Calculated properties

## Ni3Pd3InSn in Pm
OFR2 results
density of states within about 0.4 eV of the Fermi level: 0.969 states/eV per atom

## RbKSb2S4 in C2
r²SCAN results
mean electron mass: 0.54 m_e

## Pb4SnSTe4 in C2/m, neutral Sn interstitial, 30-atom cell
r²SCAN results
largest shift of a host atom: 0.863 Å

## PtSbTe in P213
PET-OMAD-S (machine-learned potential) results
energy of formation: -0.39 eV/atom

## TiAu2 in I4/mmm, (101) surface, 12.7 Å film
HISS results
remark: doubtful
work function: 4.77 eV

## In6GaAs5Sb2 in Cm, neutral indium vacancy (VIn) (site 6 of 6), 42-atom supercell, elemental reference states
r²SCAN results
defect formation energy: 1.78 eV

## Ruddlesden-Popper Sr2TiO4 in I4/mmm, Y substituting for Sr, 1 in 10
PBEsol results
calculated widest gap near the Fermi level: 2.376 eV
calculated gap between filled and empty levels: 0.000 eV
experiment: undoped Sr2TiO4 (Ruddlesden-Popper n=1 layered perovskite, tetragonal, I4/mmm): band gap = 3.33 eV (powder, UV-Vis diffuse reflectance)

## RbK3C4O4 in Amm2
SevenNet-0 (machine-learned potential) results
volume: 20.4 Å³/atom

## Ca2Au4AgAl3 in C222, indium-for-gold substitution (InAu) (site 2 of 3), substitution level 1/12
vdW-DF2 results
density of states within about 0.4 eV of the Fermi level: 0.429 states/eV per atom

## Cs2TaVCl12 in P2/m
vdW-DF-C09 results
remark: doubtful: it relaxed to a cell whose proportions differ from the given one's by over 8%
energy of formation: -1.88 eV/atom

## V4CrIr5 in P4/mmm, (110) surface, slab thickness = 7.6 Å
r2SCAN+rVV10 results
remark: doubtful: it includes the strain energy of another functional's geometry
surface energy: 3.67 J/m2

## MnGaSn, (001) film, about 12 Å thick, with In for the outermost Sn
HSE06 results
net moment: 1.26 μB/atom

## MgZnSe2 in Cmmm
PBEsol results
hole mass (harmonic mean over directions): 0.614 m_e
shear modulus (Hill average): 14.03 GPa
Young's modulus (Hill average): 38.53 GPa
Poisson's ratio (Hill average): 0.373
longitudinal speed of sound in a polycrystal: 4.147 km/s
transverse speed of sound in a polycrystal: 1.865 km/s

## L12 triiron aluminide in Pm-3m
r²SCAN results
elastic constant C44: 139.1 GPa
largest spin moment on one atom: 2.570 μB
Poisson's ratio (Hill average): 0.376
experiment: Fe3Al (bcc, CsCl superlattice): ordered moment = 1.46 μB (for Fe, Fe I site)

## Y3PSb2 in I4/mmm
PBEsol results
remark: without LO-TO splitting
top optical phonon: 287 cm-1

## AlAsSiS, In substituting for Al in a sheet, 1 in 12
PBEsol results
remark: doubtful
ionization energy: 5.65 eV

## VPd6Cu5 in Cmmm, (010) surface, slab thickness = 11.7 Å
optPBE-vdW results
remark: doubtful: it includes the strain energy of another functional's geometry
surface energy: 1.52 J/m2

## HfMnPd14 in P4/mmm
optB88-vdW results
density of states within about 0.4 eV of the Fermi level: 1.015 states/eV per atom
spin polarisation near the Fermi level: -0.48 %
largest spin moment on one atom: 3.978 μB

## Sr4PSe2 in Cmcm, As substituting for P, 1 in 6
HSE06 results
density of states within about 0.4 eV of the Fermi level: 0.372 states/eV per atom

## Pt2ZnSi2 in C2/m, (110) surface, slab thickness = 4.1 Å
r²SCAN results
work function: 4.73 eV

## AgMnO2 in C2/m, (010) surface, slab thickness = 8.6 Å
vdW-DF-C09 results
remark: not the ground state
calculated band gap: 0.25 eV
experiment: bulk AgMnO2 (C2/m): band gap = 1.43 eV (powder, indirect optical transition)

## In4GaAsSb4 in I-4m2, (100) surface, slab thickness = 4.5 Å
HSE06 results
ionization energy: 5.13 eV

## Ti3AlC in Pm-3m, V substituting for Ti, 1 in 24
r²SCAN results
lattice constant a: 4.159 Å
mean distance from the doped site to its 2 nearest neighbours: 2.046 Å
change in volume per atom: -0.589 %

## Sc3Te2Se2 in C2/m, (110) surface, slab thickness = 7.4 Å
r²SCAN results
density of states within about 0.2 eV of the Fermi level: 0.418 states/eV per atom